First-principles data

According to r2SCAN, for the best-conducting or the mean polarisation, SnSiP [P3̄m1, no. 164] (wavelength: 633, thickness: 10) has a ħω_p of the lowest plasmon (most conductive polarisation or polarisation average) of 16.15 eV. At the r2SCAN+rVV10 level, UV2O8 [C2/m] shows a magnetization M of 0.00 μ_B/atom. At the the Bethe-Salpeter equation (on r2SCAN's bands) level, KNO [C2/m, no. 12] shows a S_1 exciton binding energy (BSE) of 2.489 eV and an exciton singlet–triplet splitting of 1103.5 meV. At the HSE06 hybrid DFT level, MgSn(BO₃)₂ [R3̄, no. 148] shows a theoretical E_g (direct) of 6.00 eV. According to r2SCAN meta-GGA, NaTaO3 [R3c] has a static k value of 85.8. Experiment gives NaTaO3 (Pnma) a static permittivity of 113.8 (polycrystal, microwave measurement at 3.52 GHz). According to r2SCAN meta-GGA, PbHgBr₄ [C2/m, no. 12] has a high-frequency dielectric constant of 4.70. According to HSE06 hybrid DFT, CsN₃ [C2/m, no. 12] has a theoretical E_g (direct) of 5.73 eV. At the r2SCAN meta-GGA level, Li₅Hg₃ [R3̄m, no. 166] shows a hyperbolic window width ΔE of 0.00 eV, a chroma C* of 0.00, a lightness in CIE L*a*b* colour space of 91, an a* of 0.00, a CIELAB yellow-blue coordinate b* of 0.00 and a lowest of the three principal plasma energies of 5.13 eV.